Simulation summary

| compound | symmetry | functional | remark | result | observed |
|---|---|---|---|---|---|
| Fe3VO6 | P-1, #2 | DFT-PBEsol | - | calculated band gap 0.0 eV | - |
| W2Re3B2 | C2/c, #15 | DFT-r2SCAN | - | energy of formation -0.2 eV per atom | - |
| Ba2ZnSb2 | Ibam, #72 | DFT-r2SCAN | - | volume 36 Å³ per atom | volume 35.37 Å³/atom (200 K, diffraction) |
| Ra2MgCl6 | Fm-3m, #225 | r2SCAN+rVV10 | - | calculated band gap 5.2 eV | - |
| Li3TaO4 | P2/c | DFT-PBE | - | net moment 0.0 μB per atom | - |
| TiFeGe | Pnma, #62 | DFT-r2SCAN | - | spin polarisation of a current along its best direction 0.0 %; largest altermagnetic splitting 0.00 eV; mean altermagnetic splitting 0.000 eV; lead of the best altermagnetic order over the best other -44.0 meV per magnetic atom | - |
| Li2MnPt2 | I4/mmm, #139 | DFT-r2SCAN | - | largest atomic moment 4.07 μB; magnetisation 0.00 T; size of the spin polarisation at Fermi level 0.0 %; lead of parallel spins over the best other order -62 meV per magnetic atom | - |
| CeNiRu | Pnma, #62 | the learned potential PET-OMATPES, at its own relaxed structure and not DFT's | - | volume in a learned potential, at its own relaxed structure 17.20 Å³ per atom; formation energy in a learned potential, at its own relaxed structures -0.215 eV per atom; energy above rivals in a learned potential, at its own relaxed structures 169 meV per atom | - |
| HfVF8 | C2/c, #15 | r2SCAN+rVV10 | the magnetic order is undecided | largest atomic moment 0.75 μB; magnetisation 0.09 T; lead of parallel spins over the best other order 0.0 meV per magnetic atom | - |
| cesium tetraiodogallate | P42/nmc, #137 | DFT-HSE06 | - | calculated band gap 2.9 eV | - |
| CsRb2As | Fm-3m, #225 | AFQMC on cohesion (with the RPA's size correction) | - | cohesive energy by AFQMC 1.71 eV per atom; share of the cohesive energy that comes from correlation 71 % | - |
| RaMgAcTaO6 | P42/mmc, #131 | DFT-HSE06 | - | calculated least direct gap 5.32 eV | - |